DFT results

YV6Sn6 in P6/mmm
functional: r2SCAN meta-GGA
lattice constant a: 5.477 Å
lattice constant c: 9.219 Å
measured: a = 5.527, c = 9.191 Å (single crystal, single-crystal X-ray diffraction)

SrNi₃Ge₂(101̄0) surface in #194, 6.9 Å film
functional: r2SCAN meta-GGA
surface energy: 1.58 J/m2

NbNi2Al5 in I4/mmm, (100) surface, 3.9 Å film
functional: DFT (PBEsol)
work function: 4.46 eV

YPdAs2 in P4/nmm
functional: TM
remark: doubtful: it includes the strain energy of another functional's geometry
formation energy: -0.96 eV/atom

Zr₄NbPd₃ in #123
functional: PET-MAD-S 1.6 (machine-learned potential)
elastic constant C44: 42.77 GPa
Poisson's ratio (Hill average): 0.393

TaPdZn₂ in #123
functional: r2SCAN+SOC
formation energy: -0.25 eV/atom

Ti₂Ir₅Rh in #139
functional: PET-MAD-S 1.6 (machine-learned potential)
bulk modulus: 254 GPa

Fr₄IrO₄ in #12, neutral O monovacancy, 36-atom cell
functional: r2SCAN+D3(BJ)
remark: not the ground state
net spin moment of the cell: 10 μB
largest spin moment on one atom: 1.347 μB

Cu₂HgGeS₂Se₂ in #5, As incorporated on the Se sublattice, 1 in 8
functional: r2SCAN meta-GGA
lattice constant a: 12.16 Å
lattice constant b: 5.624 Å
lattice constant c: 5.645 Å
mean distance from the doped site to its 4 nearest neighbours: 2.419 Å
change in volume per atom: -0.131 %

Zr3Mo3N4 in R32, Ta substituting for Zr, 1 in 12
functional: r2SCAN+SOC
remark: doubtful: it includes the strain energy of another functional's geometry
substitution energy: 1.10 eV

Ti5VSn2O2 in Amm2
functional: r2SCAN meta-GGA
volume: 14.7 Å³/atom

CrSi in #129
functional: r2SCAN meta-GGA
formation energy: -0.14 eV/atom
measured: CrSi (P213): formation enthalpy = -12.7 kcal/mol (298 K)

ordered Ta₀.₅Nb₀.₅W₃(1 0 0) surface in #44, 7.9 Å film
functional: HSE12s
work function: 4.11 eV

TiTaW in #156
functional: DFT (PBEsol)
density of states within about 0.4 eV of the Fermi level: 1.147 states/eV per atom

La₆SbTe₃S₂(0 1 0) surface in #12, 19.6 Å film
functional: WC
work function: 2.30 eV

MnIr₃ in #194
functional: r2SCAN meta-GGA
remark: not the ground state
bulk modulus: 253 GPa

Ca₂Co₄Ge₃P in #99
functional: r2SCAN+rVV10
density of states within about 0.4 eV of the Fermi level: 0.489 states/eV per atom
spin polarisation near the Fermi level: 14.02 %
largest spin moment on one atom: 0.550 μB

D019 Ti₃In in #194, Ta incorporated on the In sublattice, 1 in 6
functional: DFT (PBEsol)
density of states within about 0.4 eV of the Fermi level: 1.223 states/eV per atom

Ba₈CuPt₁₅ in #166
functional: WC
density of states within about 0.4 eV of the Fermi level: 0.470 states/eV per atom

CoPt₂Ni₃(0 1 0) surface in #8, 3.9 Å film
functional: r2SCAN+rVV10
work function: 4.72 eV

RhPd(112̄0) surface in #156, 5.4 Å film
functional: r2SCAN meta-GGA
mean distance to the nearest neighbour: 2.589 Å
distance between the film's outermost nuclei: 4.110 Å
shortest distance between two atoms: 2.526 Å

CoCu₂ in #10
functional: DFT-LDA
magnetic moment: 0.52 μB/atom

Mg₃Zn₃S₄Te₂ in #156, neutral Mg monovacancy (site 3 of 3), 36-atom cell, from the pure elements
functional: mBEEF
remark: doubtful: it includes the strain energy of another functional's geometry
formation energy: 2.92 eV

Si₃Ge₂C in #36
functional: DFT (PBEsol)
bulk modulus: 113 GPa

Sc₃Pt₂Sn₃ in #157, neutral Sc self-interstitial, 24-atom cell
functional: r2SCAN+SOC
density of states within about 0.4 eV of the Fermi level: 0.452 states/eV per atom

Hf₂Ti₂BiSb(1 0 0) surface in #107, 5.9 Å film
functional: HSE06 hybrid DFT
remark: doubtful: it includes the strain energy of another functional's geometry
surface energy: 1.68 J/m2

BaZnTiSe₄(1 0 0) surface in #125, 12.2 Å film
functional: HSE06 hybrid DFT
electron affinity: 3.74 eV

Zr₂NbSb in #123
functional: DFT (PBEsol)
elastic constant C33: 227.8 GPa
elastic constant C44: 64.16 GPa
Poisson's ratio (Hill average): 0.287
longitudinal speed of sound in a polycrystal: 5.180 km/s
transverse speed of sound in a polycrystal: 2.831 km/s
elastic Debye temperature: 343.9 K

SrBPO5 in P3121
functional: HSE06 hybrid DFT
lattice constant a: 6.878 Å
lattice constant c: 6.831 Å
measured: a = 6.849, c = 6.816 Å (diffraction)

Bi₂S₃O₁₂ in #15, Se incorporated on the S sublattice (site 1 of 2), 1 in 6
functional: SevenNet-0 (machine-learned potential)
substitution energy: 3.14 eV

B4P2AsSb in Cm, (010) surface, 5.0 Å film
functional: HSE03
electron affinity: 5.25 eV

Ta10Ge7 in P-31m
functional: DFT-LDA
remark: doubtful: it includes the strain energy of another functional's geometry
formation energy: -0.36 eV/atom